Computed values

| formula | space group | method | remark | result | experimental value |
|---|---|---|---|---|---|
| P2-NaCoO<sub>2</sub> | P6<sub>3</sub>/mmc, #194 | HSE06 hybrid DFT | - | maximum phonon frequency ω<sub>max</sub> at Γ (HSE06, no NAC) 684 cm^-1; HSE06 integrated intensity of the strongest infrared band 1385 km/mol per formula unit; HSE06 total integrated infrared absorption intensity per unit volume 46.15 km/mol per Å³; fraction of the total IR intensity in the strongest line (HSE06) 81 %; HSE06 frequency of the most intense IR mode 558 cm^-1 | NaCoO2 (R-3m): highest zone-centre phonon 586 cm⁻¹ (powder, Raman scattering) |
| GeVO4 | I41/amd | HSE06 hybrid DFT | - | maximum phonon frequency ω<sub>max</sub> at Γ (HSE06, no NAC) 975 cm^-1; dS/dΩ of the strongest Raman line with ω > 50 cm⁻¹ (HSE06) 225.1 10⁻⁹ per cm and steradian; HSE06 Raman efficiency summed over all non-longitudinal modes above 50 cm⁻¹ 1150.9 10⁻⁹ per cm and steradian; strongest-peak-to-total Raman area ratio A<sub>peak</sub>/A<sub>total</sub> (HSE06) 20 % | - |
| K2TbCl5 | Pnma | HSE06 hybrid DFT | - | maximum phonon frequency ω<sub>max</sub> at Γ (HSE06, no NAC) 255 cm^-1; dS/dΩ of the strongest Raman line with ω > 50 cm⁻¹ (HSE06) 31.4 10⁻⁹ per cm and steradian; HSE06 Raman efficiency summed over all non-longitudinal modes above 50 cm⁻¹ 97.3 10⁻⁹ per cm and steradian; strongest-peak-to-total Raman area ratio A<sub>peak</sub>/A<sub>total</sub> (HSE06) 32 %; dominant Raman peak frequency from the HSE06 hybrid functional 238 cm^-1 | - |
| rhombohedral Au1 Cr1 S2 | R-3m, #166 | HSE06 hybrid DFT | - | maximum phonon frequency ω<sub>max</sub> at Γ (HSE06, no NAC) 435 cm^-1 | - |
| Ba<sub>2</sub>LaBiO<sub>6</sub> | C2/m, #12 | HSE06 hybrid DFT | - | maximum phonon frequency ω<sub>max</sub> at Γ (HSE06, no NAC) 665 cm^-1; HSE06 integrated intensity of the strongest infrared band 1186 km/mol per formula unit; HSE06 total integrated infrared absorption intensity per unit volume 50.65 km/mol per Å³; fraction of the total IR intensity in the strongest line (HSE06) 14 %; HSE06 frequency of the most intense IR mode 512 cm^-1 | - |
| La<sub>2</sub>ZnMnO<sub>6</sub> | R-3, #148 | HSE06 hybrid DFT | - | maximum phonon frequency ω<sub>max</sub> at Γ (HSE06, no NAC) 716 cm^-1; HSE06 integrated intensity of the strongest infrared band 2512 km/mol per formula unit; HSE06 total integrated infrared absorption intensity per unit volume 84.52 km/mol per Å³; fraction of the total IR intensity in the strongest line (HSE06) 25 %; HSE06 frequency of the most intense IR mode 427 cm^-1 | - |
| spinel CdGa2O4 | Fd-3m | HSE06 hybrid DFT | - | maximum phonon frequency ω<sub>max</sub> at Γ (HSE06, no NAC) 726 cm^-1; HSE06 integrated intensity of the strongest infrared band 3018 km/mol per formula unit; HSE06 total integrated infrared absorption intensity per unit volume 55.77 km/mol per Å³; fraction of the total IR intensity in the strongest line (HSE06) 68 %; HSE06 frequency of the most intense IR mode 378 cm^-1 | - |
| CsSmSiS<sub>4</sub> | P2<sub>1</sub>2<sub>1</sub>2<sub>1</sub>, #19 | HSE06 hybrid DFT | - | maximum phonon frequency ω<sub>max</sub> at Γ (HSE06, no NAC) 571 cm^-1; dS/dΩ of the strongest Raman line with ω > 50 cm⁻¹ (HSE06) 217.4 10⁻⁹ per cm and steradian; HSE06 Raman efficiency summed over all non-longitudinal modes above 50 cm⁻¹ 701.1 10⁻⁹ per cm and steradian; strongest-peak-to-total Raman area ratio A<sub>peak</sub>/A<sub>total</sub> (HSE06) 31 %; dominant Raman peak frequency from the HSE06 hybrid functional 405 cm^-1 | - |
| Ag2GeTeS2 | Cmc21 | HSE06+D3 | - | maximum phonon frequency ω<sub>max</sub> at Γ (HSE06, no NAC) 427 cm^-1; fraction of the total IR intensity in the strongest line (HSE06) 29 %; HSE06 integrated intensity of the strongest infrared band 342 km/mol per formula unit; HSE06 total integrated infrared absorption intensity per unit volume 8.19 km/mol per Å³; HSE06 frequency of the most intense IR mode 427 cm^-1 | - |
| Lu<sub>2</sub>CuO<sub>4</sub> | I4/mmm, #139 | HSE06 hybrid DFT | - | maximum phonon frequency ω<sub>max</sub> at Γ (HSE06, no NAC) 642 cm^-1; dS/dΩ of the strongest Raman line with ω > 50 cm⁻¹ (HSE06) 20.6 10⁻⁹ per cm and steradian; HSE06 Raman efficiency summed over all non-longitudinal modes above 50 cm⁻¹ 51.3 10⁻⁹ per cm and steradian; strongest-peak-to-total Raman area ratio A<sub>peak</sub>/A<sub>total</sub> (HSE06) 40 % | - |
| In<sub>2</sub>ZrF<sub>6</sub> | P-3m1, #164 | HSE06+D3 | - | maximum phonon frequency ω<sub>max</sub> at Γ (HSE06, no NAC) 610 cm^-1; dS/dΩ of the strongest Raman line with ω > 50 cm⁻¹ (HSE06) 7578.7 10⁻⁹ per cm and steradian; strongest-peak-to-total Raman area ratio A<sub>peak</sub>/A<sub>total</sub> (HSE06) 94 %; HSE06 Raman efficiency summed over all non-longitudinal modes above 50 cm⁻¹ 8033.0 10⁻⁹ per cm and steradian; dominant Raman peak frequency from the HSE06 hybrid functional 84 cm^-1 | - |
| AgCoO<sub>2</sub> | P6<sub>3</sub>/mmc, #194 | HSE06 hybrid DFT | - | maximum phonon frequency ω<sub>max</sub> at Γ (HSE06, no NAC) 729 cm^-1; HSE06 integrated intensity of the strongest infrared band 1296 km/mol per formula unit; HSE06 total integrated infrared absorption intensity per unit volume 37.75 km/mol per Å³; fraction of the total IR intensity in the strongest line (HSE06) 79 %; HSE06 frequency of the most intense IR mode 590 cm^-1 | - |
| GaAl<sub>4</sub>Sb<sub>5</sub> | Imm2, #44 | HSE06 hybrid DFT | - | maximum phonon frequency ω<sub>max</sub> at Γ (HSE06, no NAC) 327 cm^-1; HSE06 integrated intensity of the strongest infrared band 615 km/mol per formula unit; HSE06 total integrated infrared absorption intensity per unit volume 7.07 km/mol per Å³; fraction of the total IR intensity in the strongest line (HSE06) 30 %; HSE06 frequency of the most intense IR mode 317 cm^-1 | - |
| ZnS | P6<sub>2</sub>22, #180 | HSE06+D3 | - | maximum phonon frequency ω<sub>max</sub> at Γ (HSE06, no NAC) 351 cm^-1; dS/dΩ of the strongest Raman line with ω > 50 cm⁻¹ (HSE06) 107.4 10⁻⁹ per cm and steradian; strongest-peak-to-total Raman area ratio A<sub>peak</sub>/A<sub>total</sub> (HSE06) 49 %; HSE06 Raman efficiency summed over all non-longitudinal modes above 50 cm⁻¹ 217.8 10⁻⁹ per cm and steradian | ZnS (F-43m): highest zone-centre phonon 277.5 cm⁻¹ (16 K, Raman scattering) |
| CdUO4 | R-3m | HSE06 hybrid DFT | - | maximum phonon frequency ω<sub>max</sub> at Γ (HSE06, no NAC) 701 cm^-1; dS/dΩ of the strongest Raman line with ω > 50 cm⁻¹ (HSE06) 974.2 10⁻⁹ per cm and steradian; HSE06 Raman efficiency summed over all non-longitudinal modes above 50 cm⁻¹ 2477.4 10⁻⁹ per cm and steradian; strongest-peak-to-total Raman area ratio A<sub>peak</sub>/A<sub>total</sub> (HSE06) 39 % | - |
| Sr2BN2Br | R-3m | HSE06 hybrid DFT | - | maximum phonon frequency ω<sub>max</sub> at Γ (HSE06, no NAC) 1770 cm^-1; dS/dΩ of the strongest Raman line with ω > 50 cm⁻¹ (HSE06) 88.0 10⁻⁹ per cm and steradian; HSE06 Raman efficiency summed over all non-longitudinal modes above 50 cm⁻¹ 223.5 10⁻⁹ per cm and steradian; strongest-peak-to-total Raman area ratio A<sub>peak</sub>/A<sub>total</sub> (HSE06) 39 % | - |
| CrTi2O5 | P-1 | HSE06 hybrid DFT | - | maximum phonon frequency ω<sub>max</sub> at Γ (HSE06, no NAC) 788 cm^-1; HSE06 integrated intensity of the strongest infrared band 1598 km/mol per formula unit; HSE06 total integrated infrared absorption intensity per unit volume 115.71 km/mol per Å³; fraction of the total IR intensity in the strongest line (HSE06) 17 %; HSE06 frequency of the most intense IR mode 482 cm^-1 | - |
| AgMgF3 | R-3c | HSE06 hybrid DFT | - | maximum phonon frequency ω<sub>max</sub> at Γ (HSE06, no NAC) 492 cm^-1; HSE06 integrated intensity of the strongest infrared band 403 km/mol per formula unit; HSE06 total integrated infrared absorption intensity per unit volume 19.73 km/mol per Å³; fraction of the total IR intensity in the strongest line (HSE06) 33 %; HSE06 frequency of the most intense IR mode 281 cm^-1 | - |
| Li<sub>3</sub>CuF<sub>6</sub> | R-3, #148 | HSE06 hybrid DFT | - | maximum phonon frequency ω<sub>max</sub> at Γ (HSE06, no NAC) 552 cm^-1; HSE06 integrated intensity of the strongest infrared band 557 km/mol per formula unit; HSE06 total integrated infrared absorption intensity per unit volume 29.81 km/mol per Å³; fraction of the total IR intensity in the strongest line (HSE06) 18 % | - |
| Na4Ni5O10 | P-1 | HSE06 hybrid DFT | - | maximum phonon frequency ω<sub>max</sub> at Γ (HSE06, no NAC) 651 cm^-1; HSE06 integrated intensity of the strongest infrared band 2168 km/mol per formula unit; HSE06 total integrated infrared absorption intensity per unit volume 47.49 km/mol per Å³; fraction of the total IR intensity in the strongest line (HSE06) 24 %; HSE06 frequency of the most intense IR mode 550 cm^-1 | - |
| CsSb<sub>2</sub>S<sub>4</sub> | P-1, #2 | HSE06 hybrid DFT | relaxed again to an a axis 12% longer than its try's | maximum phonon frequency ω<sub>max</sub> at Γ (HSE06, no NAC) 500 cm^-1; dS/dΩ of the strongest Raman line within 150–450 cm⁻¹ (HSE06) 1064.8 10⁻⁹ per cm and steradian; HSE06 differential Raman cross section per unit volume summed over all non-LO lines between 150 and 450 cm⁻¹ 2704.9 10⁻⁹ per cm and steradian; area of the dominant Raman band in the 150–450 cm⁻¹ window normalised to the whole-spectrum area, from the HSE06 hybrid functional 18 %; HSE06 phonon frequency ω of the strongest Raman-active mode with 150 < ω < 450 cm⁻¹ 342 cm^-1 | - |
| CdSe | P3<sub>2</sub>21, #154 | HSE06+D3 | - | maximum phonon frequency ω<sub>max</sub> at Γ (HSE06, no NAC) 210 cm^-1; dS/dΩ of the strongest Raman line with ω > 50 cm⁻¹ (HSE06) 1973.3 10⁻⁹ per cm and steradian; strongest-peak-to-total Raman area ratio A<sub>peak</sub>/A<sub>total</sub> (HSE06) 71 %; HSE06 Raman efficiency summed over all non-longitudinal modes above 50 cm⁻¹ 2762.4 10⁻⁹ per cm and steradian; dominant Raman peak frequency from the HSE06 hybrid functional 109 cm^-1 | - |
| Ba<sub>4</sub>AlNbO<sub>8</sub> | Cmmm, #65 | HSE06 hybrid DFT | - | maximum phonon frequency ω<sub>max</sub> at Γ (HSE06, no NAC) 756 cm^-1; HSE06 integrated intensity of the strongest infrared band 2286 km/mol per formula unit; HSE06 total integrated infrared absorption intensity per unit volume 65.68 km/mol per Å³; fraction of the total IR intensity in the strongest line (HSE06) 16 % | - |
| Ba<sub>2</sub>Sn<sub>3</sub>S<sub>8</sub> | C2/m, #12 | HSE06 hybrid DFT | - | maximum phonon frequency ω<sub>max</sub> at Γ (HSE06, no NAC) 337 cm^-1; HSE06 integrated intensity of the strongest infrared band 1439 km/mol per formula unit; HSE06 total integrated infrared absorption intensity per unit volume 14.98 km/mol per Å³; fraction of the total IR intensity in the strongest line (HSE06) 27 %; HSE06 frequency of the most intense IR mode 186 cm^-1 | - |
| KAg2AsO4 | I-42m | HSE06 hybrid DFT | - | maximum phonon frequency ω<sub>max</sub> at Γ (HSE06, no NAC) 801 cm^-1; HSE06 integrated intensity of the strongest infrared band 1092 km/mol per formula unit; HSE06 total integrated infrared absorption intensity per unit volume 25.30 km/mol per Å³; fraction of the total IR intensity in the strongest line (HSE06) 34 %; HSE06 frequency of the most intense IR mode 791 cm^-1 | - |
| BaAu<sub>2</sub>S<sub>2</sub> | I4<sub>1</sub>/amd, #141 | HSE06 hybrid DFT | - | maximum phonon frequency ω<sub>max</sub> at Γ (HSE06, no NAC) 346 cm^-1; dS/dΩ of the strongest Raman line with ω > 50 cm⁻¹ (HSE06) 217.9 10⁻⁹ per cm and steradian; HSE06 Raman efficiency summed over all non-longitudinal modes above 50 cm⁻¹ 372.3 10⁻⁹ per cm and steradian; strongest-peak-to-total Raman area ratio A<sub>peak</sub>/A<sub>total</sub> (HSE06) 59 %; dominant Raman peak frequency from the HSE06 hybrid functional 339 cm^-1 | - |
| cubic spinel CdCr<sub>2</sub>O<sub>4</sub> | - | HSE06 hybrid DFT | - | maximum phonon frequency ω<sub>max</sub> at Γ (HSE06, no NAC) 704 cm^-1; HSE06 integrated intensity of the strongest infrared band 3073 km/mol per formula unit; HSE06 total integrated infrared absorption intensity per unit volume 59.22 km/mol per Å³; fraction of the total IR intensity in the strongest line (HSE06) 65 %; HSE06 frequency of the most intense IR mode 457 cm^-1 | highest zone-centre phonon 647 cm⁻¹ (cubic spinel, single crystal, 290 K, Raman scattering) |
| Cu2MoO4 | Fddd | HSE06 hybrid DFT | relaxed again into space group I4_1/amd | maximum phonon frequency ω<sub>max</sub> at Γ (HSE06, no NAC) 980 cm^-1; HSE06 integrated intensity of the strongest infrared band 1153 km/mol per formula unit; HSE06 total integrated infrared absorption intensity per unit volume 27.23 km/mol per Å³; fraction of the total IR intensity in the strongest line (HSE06) 35 %; HSE06 frequency of the most intense IR mode 914 cm^-1 | - |
| CoNb2O6 | P42/mnm | HSE06 hybrid DFT | - | maximum phonon frequency ω<sub>max</sub> at Γ (HSE06, no NAC) 881 cm^-1 | - |
| HgCd3Te4 | I-42m | HSE06 hybrid DFT | - | maximum phonon frequency ω<sub>max</sub> at Γ (HSE06, no NAC) 149 cm^-1; HSE06 integrated intensity of the strongest infrared band 457 km/mol per formula unit; HSE06 total integrated infrared absorption intensity per unit volume 3.74 km/mol per Å³; fraction of the total IR intensity in the strongest line (HSE06) 43 %; HSE06 frequency of the most intense IR mode 128 cm^-1 | - |
| CaAu<sub>2</sub>S<sub>2</sub> | I4<sub>1</sub>/amd, #141 | HSE06 hybrid DFT | - | maximum phonon frequency ω<sub>max</sub> at Γ (HSE06, no NAC) 374 cm^-1; dS/dΩ of the strongest Raman line with ω > 50 cm⁻¹ (HSE06) 361.3 10⁻⁹ per cm and steradian; HSE06 Raman efficiency summed over all non-longitudinal modes above 50 cm⁻¹ 842.4 10⁻⁹ per cm and steradian; strongest-peak-to-total Raman area ratio A<sub>peak</sub>/A<sub>total</sub> (HSE06) 43 % | - |
| Cu<sub>2</sub>ZnIn<sub>2</sub>S<sub>5</sub> | C222<sub>1</sub>, #20 | HSE06 hybrid DFT | - | maximum phonon frequency ω<sub>max</sub> at Γ (HSE06, no NAC) 344 cm^-1; HSE06 integrated intensity of the strongest infrared band 460 km/mol per formula unit; HSE06 total integrated infrared absorption intensity per unit volume 11.65 km/mol per Å³; fraction of the total IR intensity in the strongest line (HSE06) 19 %; HSE06 frequency of the most intense IR mode 233 cm^-1 | - |